DFT results

## LiFeP2O7 in P21
PBE+U results
volume: 12.2 Å³/atom
lab value: volume = 11.51 Å³/atom (diffraction)

## BiSbTe3, free-standing 2D crystal, -1.5% uniaxial strain in its plane, at right angles to a shortest lattice vector
PBE+D4 results
energy relative to the unstrained cell: 1.277 meV/atom
uniaxial stress, positive in tension: -0.838 N/m

## CuTe2I, free-standing 2D crystal
HSE06 hybrid DFT results
electron affinity: 4.00 eV

## CdMg3S3Te in P3m1
GW (G₀W₀@PBE) results
theoretical band gap: 2.22 eV

## VSeTe in P-6m2, -3.6% biaxial strain in the (0001) plane
rev-vdW-DF2 results
theoretical band gap: 0.00 eV

## NbW3Se8 in Pmm2
r²SCAN+rVV10 results
remark: doubtful: it includes the strain energy of another functional's geometry
formation energy: -0.68 eV/atom

## WMoN2 in P3m1, +1% biaxial strain in the (10-10) plane
r2SCAN meta-GGA results
remark: doubtful
mean Fermi velocity: 3.622 10⁵ m/s

## ScSbSe2Te, free-standing 2D crystal, +2% biaxial strain in its plane
RPBE results
energy relative to the unstrained cell: 5.720 meV/atom
mean in-plane stress, positive in tension: 1.590 N/m